Simulation summary

BaAlBO3F2 in P-62c, No. 190, [0001] axis strained uniaxially by -0.75% by HSE06@PBE => theoretical direct gap E_g,dir 8.415 eV; vs experimental value: unstrained BaAlBO3F2 (P-62c): optical gap 7.52 eV (UV absorption edge)
AgCuNiSn in R3m, No. 160 by r²SCAN+rVV10 => theoretical band gap E_g 0.00 eV